Calculated properties

CaCu5-type LaCu5 in P6/mmm | r²SCAN | volume 15.5 Å³ per atom
LiYbSb in P-62m | r²SCAN | volume 24.2 Å³ per atom
GeNb2Te4 in P21/c | r²SCAN | volume 28.0 Å³ per atom
GaHfTaO6 in Cc, no. 9 | PBE | volume 13.2 Å³ per atom
Ag2TeI6 in C2/m, no. 12 | r²SCAN | volume 38.0 Å³ per atom
KRu(CO3)2 in R-3 | r²SCAN | volume 12.3 Å³ per atom
Hf2RuPt in Fm-3m | r²SCAN | volume 17.6 Å³ per atom
CuFeS2 (copper iron sulfide) in P21/c, no. 14 | r²SCAN | volume 18.5 Å³ per atom [measured: CuFeS2 (I-42d): volume 18.22 Å³/atom (diffraction)]
CsRbNi2I6 in P63/mmc, no. 194 | r²SCAN+rVV10 | volume 35.1 Å³ per atom
K35PtF39 in P4/m, no spin | r²SCAN+rVV10 | volume 19.4 Å³ per atom
HgGa2CrCl8 in P-4, no. 81 | r²SCAN+U | volume 29.5 Å³ per atom
LiPdPb in P63/mmc, no. 194 | r²SCAN | volume 18.8 Å³ per atom
Mg2FeH4 in Cmcm, no. 63 | r²SCAN | volume 9.0 Å³ per atom
Cu2TiTe3 in Imm2, no. 44 | r²SCAN | volume 27.2 Å³ per atom [measured: Cu2TiTe3 (C2/m): volume 22.98 Å³/atom (diffraction)]
UFeNiSi2 in P4/nmm, no. 129 | r²SCAN | volume 14.7 Å³ per atom
DyAu4In in F-43m, no. 216 | PBE | volume 20.7 Å³ per atom